Computed values

## half-Heusler HfRhAs (F-43m), (110) surface, 12.7 Å film
r2SCAN+SOC results
electron affinity: 3.85 eV

## strontium titanium nitride (SrTiN2), (100) surface slab, around 10 angstroms thick, outermost titanium swapped out for germanium
HSE results
electron affinity: 2.63 eV

## tetragonal KNaMoO2F4(100) slab (#129), 9.0-Å-thick slab
GGA-PBEsol results
electron affinity: 5.26 eV

## rhombohedral cesium lithium bismuth bromide (CsLi2BiBr6) (#148), (11-20) slab, 6.9-Å-thick slab
r2SCAN+rVV10 results
electron affinity: 3.58 eV

## SnGeSe2 (P21/m), sheet, 2 layers
r2SCAN+rVV10 results
electron affinity: 3.55 eV

## SnAt2, Al substituting for Sn in a sheet, 1 in 12
r2SCAN+rVV10 results
electron affinity: 3.88 eV

## monoclinic ordered Cd0.75Zn0.25S0.75Te0.25(010) slab (#8), 10.3-Å-thick slab
HSE results
electron affinity: 3.75 eV

## orthorhombic germanium monosulfide, isolated sheet, 1 layer thick
r2SCAN+rVV10 results
electron affinity: 3.36 eV
observed: GeS (Pnma): electron affinity = 4.11 eV (photoemission ionisation energy minus band gap)

## Hf3PtSe8 (C2/m), sheet, 1 layer
HSE06+D3 results
electron affinity: 4.54 eV

## PbCO2Cl (C2/m), (110) surface, 12.4 Å film
GGA-PBEsol results
electron affinity: 3.54 eV

## orthorhombic lanthanum chromium sulfide (LaCrS3) (#62), (001) slab, 19.4-Å-thick slab
r²SCAN results
electron affinity: 4.22 eV

## monoclinic indium selenide (InSe2) (#12), isolated sheet, number of layers: 2
HLE16 results
electron affinity: 6.22 eV